Computed values

PBEsol run on WTiN2 (10-10) surface (P-3m1), 4.9-Å-thick slab finished: average nearest-neighbor distance ⟨dNN⟩ = 2.038 angstrom, extent of the slab's atomic coordinates along the surface normal = 3.648 angstrom, smallest interatomic separation = 1.963 angstrom
PBE run on Ba2ZrTiO6 (P4mm), La substituting for Zr, 1 in 4 finished: unit-cell parameter a = 5.858 angstrom, length of lattice vector c = 4.378 angstrom, average bond length at the dopant site (6 nearest neighbors) = 2.331 angstrom, lattice volume change on a per-atom basis = 4.738 %
rSCAN run on Co5Cu (Cm) finished: calculated bandgap = 0.00 eV
LDA run on PtNiSi2, (010) surface slab, ≈12-Å-thick layer with the outermost Pt substituted by Ir, indices in the ordered crystal's lattice basis finished: DOS near EF (about ±0.2 eV) = 0.358 states/eV per atom
rev-vdW-DF2 run on Hf2SSe3 (Pm), 2D sheet, 1-layer-thick film finished: CBM depth below vacuum = 5.21 eV
PBE run on PbSnSTe (R3m), As substituting for Te, 1 in 7 (remark: doubtful) finished: ΔE_sub = 0.73 eV
PBE+D3 run on Ga2SeS (P-3m1), 2D sheet, 2 layers thick finished: CBM depth below vacuum = 3.92 eV
r2SCAN run on Ir2Ni, (0001) surface slab, ~13 Å slab cut parallel to the {111} planes of the cubic parent structure finished: magnetization M = 0.40 μ_B/atom
LDA run on Al5PAs3Sb (11-20) surface (R3m), 8.1-Å-thick slab finished: ionization potential (IP) = 5.37 eV
rev-vdW-DF2 run on CuSn5O6 (P4mm), N incorporated on the O sublattice (NO) (site 1 of 3), 16.7% N doping finished: unit-cell parameter a = 3.835 angstrom, length of lattice vector c = 13.61 angstrom, average bond length at the dopant site (2 nearest neighbors) = 1.955 angstrom, lattice volume change on a per-atom basis = -2.580 %
PBEsol run on HfTi2N3 (P-3m1) finished: formation enthalpy = -1.94 eV atom⁻¹
LDA run on SnGe2SeTe2 (11-20) surface (P3m1), 4.2-Å-thick slab finished: ionization potential (IP) = 4.81 eV
PBE+D3 run on Li2O (Fm-3m), Pb substituting for Li, 1 in 16 (remark: doubtful: it includes the strain energy of another functional's geometry) finished: ΔE_sub = 7.35 eV
PBEsol run on rhombohedral gallium(III) fluoride (remark: doubtful: it includes the strain energy of another functional's geometry) finished: formation enthalpy = -2.67 eV atom⁻¹ [experiment: formation enthalpy = -1163 kJ/mol (hexagonal)]
TPSS run on BaTiSO2 (P4/mmm) (remark: doubtful: it includes the strain energy of another functional's geometry) finished: mixing energy relative to BaTiO3 and BaTiS3 in the Pm-3m structure = 241.3 meV atom⁻¹
LDA run on MnHgSeTe (11-20) surface (P3m1), 6.6-Å-thick slab (remark: not the ground state) finished: magnetization M = 1.25 μ_B/atom
PBEsol run on GaAlBi2 (11-20) surface (P3m1), 8.9-Å-thick slab finished: CBM depth below vacuum = 3.86 eV
r2SCAN run on naquite (iron monosilicide), (001) slab, 4.4-Å-thick slab finished: workfunction = 4.34 eV
PBE run on AgCuAl2O4 (P-6m2), N incorporated on the O sublattice (NO) (next to 3 Al and 1 Cu), 1 in every 16 substituted finished: calculated widest gap in the density of states around EF = 1.189 eV, calculated highest occupied to lowest unoccupied eigenvalue gap = 0.000 eV
MACE-MPA-0 (machine-learned potential) run on YNbO4 (P21) finished: volume = 12.5 Å³/atom [experiment: YNbO4 (C2/c): volume = 12.36 Å³/atom (diffraction)]
PBE+D3(BJ) run on CoNiO4 (P2/m), 2D sheet, 3 layers thick finished: workfunction = 7.67 eV
PBE0@PBE run on wurtzite aluminium antimonide (10-10) surface, 15.0-Å-thick slab finished: ionization potential (IP) = 5.49 eV [experiment: AlSb (phase not stated): ionisation energy = 5.22 eV (photothreshold)]
MS2 run on monoclinic hafnium dioxide (001) surface (P2_1/c), 10.3-Å-thick slab finished: CBM depth below vacuum = 3.31 eV [experiment: HfO2 (phase not stated): electron affinity = 2.5 eV]
r2SCAN run on Y2AlSi2 (C2/m), Zn substituting for Si, 1 in 14 finished: unit-cell parameter a = 7.008 angstrom, lattice parameter b = 8.785 angstrom, length of lattice vector c = 4.087 angstrom, average bond length at the dopant site (3 nearest neighbors) = 2.531 angstrom, lattice volume change on a per-atom basis = 0.383 %